Calculated properties

intermetallic VAu (R-3m)
functional: r2SCAN
calculated bandgap: 0.00 eV

intermetallic Sc5HfMn4 (P4/mmm)
functional: vdW-DF-cx
calculated bandgap: 0.00 eV

potassium titanium tungsten nitride (K2TiWN4) (I-4)
functional: PBEsol0+SOC
calculated bandgap: 3.69 eV

BiAlO3 (Pcca)
functional: DD-r2SCANH
calculated bandgap: 4.32 eV

ditellurium iodide (C2/m), +6.75% shear strain between [001] and [010]
functional: rev-vdW-DF2
remark: doubtful: the gap is so narrow that the bands may be crossed or inverted
calculated bandgap: 0.10 eV
experimental value: unstrained Te2I (phase not stated): band gap 0.69 eV (single crystal, thermal gap from conductivity, electrical conductivity vs temperature)

intermetallic Ti3In5 (Cmmm)
functional: LDA
calculated bandgap: 0.00 eV

intermetallic CaMgCo4 (F-43m), +0.75% uniaxial strain along [001]
functional: N12
calculated bandgap: 0.00 eV

Sn3Bi2Se3Te3 (C2/m)
functional: PBEsol
calculated bandgap: 0.00 eV

beryllium telluride (F-43m), +0.8% biaxial strain in the (111) plane
functional: PBEsol
calculated bandgap: 1.80 eV
experimental value: unstrained BeTe (zinc blende, F-43m): band gap 2.8 eV (300 K, indirect, optical reflection)

titanium tin niobium sulfide (TiSn2NbS8) (P3m1)
functional: BEEF-vdW
calculated bandgap: 0.00 eV

potassium palladium mercury chloride (K2PdHg2Cl8) (C2/m)
functional: vdW-DF3-opt2
calculated bandgap: 1.75 eV

Sc4AsTeSeS (Imma), Imma order with 50% unlike pairs
functional: HSE06
calculated bandgap: 0.00 eV

carbon dioxide (Pbcn), at 4.5 GPa
functional: HSE06+D3
calculated bandgap: 8.61 eV

intermetallic SrAg4Zn (P-6m2), +3% biaxial strain in the (0001) plane
functional: r2SCAN+SOC
calculated bandgap: 0.00 eV

elemental rhodium (Fm-3m), -1% biaxial strain in the (110) plane
functional: PBEsol
calculated bandgap: 0.00 eV
experimental value: unstrained Rh (Fm-3m): band gap 0 eV (a metal, no gap)

Ag2PbSiO4 (I-4)
functional: HSE12s
calculated bandgap: 2.73 eV

cesium copper phosphide (CsCu2P) (I4_1/amd), at 2 GPa
functional: WC+SOC
calculated bandgap: 0.78 eV

intermetallic NbW2AgAl5 (C2), +0.5% biaxial strain in the (100) plane
functional: WC
calculated bandgap: 0.00 eV

magnesium cadmium zinc sulfide (Mg2Cd2ZnS5) (P1)
functional: PBEsol
calculated bandgap: 1.94 eV

intermetallic Ta2Pd4Au3 (C2/m)
functional: HSE06
calculated bandgap: 0.00 eV

YAlC (Cmcm)
functional: HSE06
calculated bandgap: 0.00 eV

manganese aluminum silicide (MnAl2Si) (P6_3/mmc)
functional: PBEsol
calculated bandgap: 0.00 eV

AgAlSe2 (P3m1)
functional: SCAN
calculated bandgap: 1.38 eV
experimental value: AgAlSe2 (I-42d): band gap 2.5 eV

Ge4Zn2O4Br3Cl (P1)
functional: r2SCANh
calculated bandgap: 3.31 eV